{"compound": "In2AlP3", "space_group": "P3m1", "system": "-1.6% uniaxial strain along [0001]", "method": "GW (G0W0 from PBE)", "calculated bandgap [eV]": 1.74}
{"compound": "copper gallium disulfide", "space_group": "P4/mmm, No. 123", "system": "-2.4% uniaxial strain along [001]", "measured": "unstrained CuGaS2 (chalcopyrite, I-42d): band gap = 2.43 eV", "method": "PBE+D3(BJ)", "calculated bandgap [eV]": 0.00}
{"compound": "BC2O", "space_group": "P2221", "method": "TPSS", "calculated bandgap [eV]": 0.00}
{"compound": "Hf3 S1 Se5", "space_group": "P3m1, No. 156", "system": "at 2 GPa", "method": "PBE0", "calculated bandgap [eV]": 1.38}